Computed values

- wurtzite boron arsenide (No. 186): PET-OMat-S (machine-learned potential) ΔH$_{f}$ 0.00 eV per atom
- AlZn$_{2}$SrGe (No. 107): HSE06 ΔH$_{f}$ -0.35 eV per atom
- SrMg4Sc (F-43m), +1.6% uniaxial strain along [110]: r2SCAN (remark: without LO-TO splitting) highest phonon wavenumber at q = 0 (without LO–TO splitting) 318 cm⁻¹
- trigonal selenium, +1.6% equibiaxial strain in (11$\bar{2}$0): rev-vdW-DF2 volume 26.0 Å3/atom; vs measured: unstrained Se (P3121): volume 26.10 Å³/atom (diffraction)
- W$_{3}$V (No. 71): r2SCAN volume 15.2 Å3/atom
- ZnTiZr$_{4}$ (No. 123): PET-OMat-S (machine-learned potential) ΔH$_{f}$ -0.05 eV per atom
- GaAl2N3 (P4/nmm), at 10 GPa: HSE06 calculated energy gap 4.10 eV; vs measured: GaAl2N3 (alloy, P63mc): band gap 4.87 eV (film, optical transmittance and reflectance)
- Ir$_{2}$TiHf (No. 74): r²SCAN+SOC volume 16.1 Å3/atom
- In$_{3}$CuCo (No. 156): r2SCAN ρ × λ parallel to the c axis 26.12 10⁻¹⁶ Ω m²
- B1 zirconium nitride, uniaxial ε_[001] = +2.4%, ε$_{⊥}$ = 0: PBEsol intrinsic resistivity at 300 K 12.7 micro-ohm cm; vs measured: unstrained ZrN (Fm-3m): resistivity 14 μΩ cm (ceramic, 293 K, sintered body)
- HgCdMg$_{2}$Te$_{4}$ (No. 82): PBEsol volume 33.8 Å3/atom
- SrBaRbO$_{6}$I (No. 146), constrained to the CsBaSrO$_{6}$I lattice: LDA calculated energy gap 2.14 eV
- NiCo$_{4}$Sc$_{5}$ (No. 123), under uniaxial strain of +0.8% in the [100] direction: SevenNet-l3i5 (machine-learned potential) volume 15.4 Å3/atom
- CoNiO$_{2}$ (No. 166): HISS density of states within about 0.2 eV of the Fermi energy 0.074 states/eV per atom
- Sc6As2PSb3 (C2/m): OFR2 density of states within about 0.4 eV of the Fermi energy 0.211 states/eV per atom
- LuLiSiCO$_{6}$ (No. 146): WC (remark: doubtful: the cell and its end members may not have kept one structure) enthalpy of mixing ΔH$_{mix}$ from the R$\bar{3}$ end members LiLuC$_{2}$O$_{6}$ and LiLuSi$_{2}$O$_{6}$ 140.8 meV/atom